| Formula | Symmetry | System | experiment | Theory | Remark | Result |
|---|---|---|---|---|---|---|
| SnPtS4 | P3m1, No. 156 | -0.8% uniaxial strain along [11-20] | - | PBE+D3(BJ) | - | energy relative to the unstrained cell 0.591 meV/atom; uniaxial stress, positive in tension -1.121 GPa |
| Ca2LaIrO6 | R-3 | - | - | GGA-PBE | - | density 5.839 g/cm³; mean distance to the nearest neighbour 2.110 Å; lattice constant a 5.968 Å; lattice constant c 14.03 Å; mean distance from the Ca site to its 12 nearest neighbours 2.928 Å |
| FeCoNi | P3m1, No. 156 | - | - | PET-OMat-S (machine-learned potential) | without LO-TO splitting | highest zone-center phonon frequency 269 cm⁻¹ |
| MgS | P63mc | - | MgS (Fm-3m): formation enthalpy = -84.39 kcal/mol, or -1.83 eV/atom (298 K) | MACE-MPA-0 (machine-learned potential) | - | formation energy -1.4 eV per atom |
| MgZn3O4 | Cm | +1.2% biaxial strain in the (100) plane | MgZn3O4 (alloy, P63mc): band gap = 3.83 eV (film, optical absorption) | HSE06@PBE | - | theoretical smallest direct gap 3.126 eV |
| AuBSe2 | P3m1, No. 156 | - | - | GGA-PBEsol | doubtful | mean Fermi velocity 8.694 10⁵ m/s |
| In2AlP2As | P-3m1, No. 164 | - | - | GGA-PBEsol | - | density of states within about 0.2 eV of the Fermi level 0.427 states/eV per atom |
| Cd3S2Te | I4/mmm, No. 139 | - | - | MACE-MPA-0 (machine-learned potential) | - | formation energy -0.4 eV per atom |
| In3GaTeSe3 | P3m1 | +2.4% biaxial strain in the (0001) plane | - | r2SCAN+rVV10 | - | theoretical smallest direct gap 0.159 eV |
| CdPbAs2 | P-4m2, No. 115 | at 8 GPa | - | SCAN | - | density of states within about 0.2 eV of the Fermi level 0.095 states/eV per atom |
| ordered Sc0.5In0.5N | R-3m, No. 166 | -0.8% uniaxial strain along [0001] | - | PET-MAD-S 1.6 (machine-learned potential) | - | energy relative to the unstrained cell 0.731 meV/atom; uniaxial stress, positive in tension -2.575 GPa |
| ordered W0.5Mo0.5N | P3m1, No. 156 | - | - | rVV10 | - | formation energy -0.2 eV per atom |